r2SCAN+D3(BJ) run on rhombohedral tungsten disulphide, +1.5% [1-100]/[11-20] shear strain finished: hole eff. mass (directional harmonic avg.) = 0.640 m_0, strain energy = 1.255 meV/atom, shear stress σ_s = 1.486 GPa [measured: WS2 (single layer, P63/mmc): hole mass = 0.39 m_e (monolayer, film, 300 K, parabolic fit of ARPES bands)]
SCAN run on ordered Cs₀.₅K₀.₅Te₀.₅Se₀.₅ (space group P3m1), uniaxially strained by +1.2% along [11-20] finished: hole eff. mass (directional harmonic avg.) = 1.872 m_0
r2SCAN+D3(BJ) run on C₁₆H₁₆N₂O₄ (space group P-1) (remark: doubtful) finished: hole eff. mass (directional harmonic avg.) = 2.739 m_0
DFT-PBEsol run on GaAl5P4Sb2 (space group Cm), on the lattice of GaAl5P4As2 finished: hole eff. mass (directional harmonic avg.) = 0.312 m_0
rev-vdW-DF2 run on MgGe₅O₆ (space group P4mm), pressurized to 3 GPa finished: hole eff. mass (directional harmonic avg.) = 1.256 m_0
TM run on ordered Mg₀.₂₅Cd₀.₅Zn₀.₂₅Se (space group P1) finished: hole eff. mass (directional harmonic avg.) = 0.385 m_0
rVV10 run on C₂N₂S₃ (space group Pnma), at the lattice parameters of C₂N₂Se₃ (remark: doubtful) finished: hole eff. mass (directional harmonic avg.) = 3.372 m_0
mTASK run on iron disilicide (space group Cmce), under biaxial strain of -3% in the (010) plane finished: hole eff. mass (directional harmonic avg.) = 0.298 m_0 [measured: unstrained FeSi2 (Cmce): hole mass = 0.9 m_e (multi-band fit to Udono's measured conductivity)]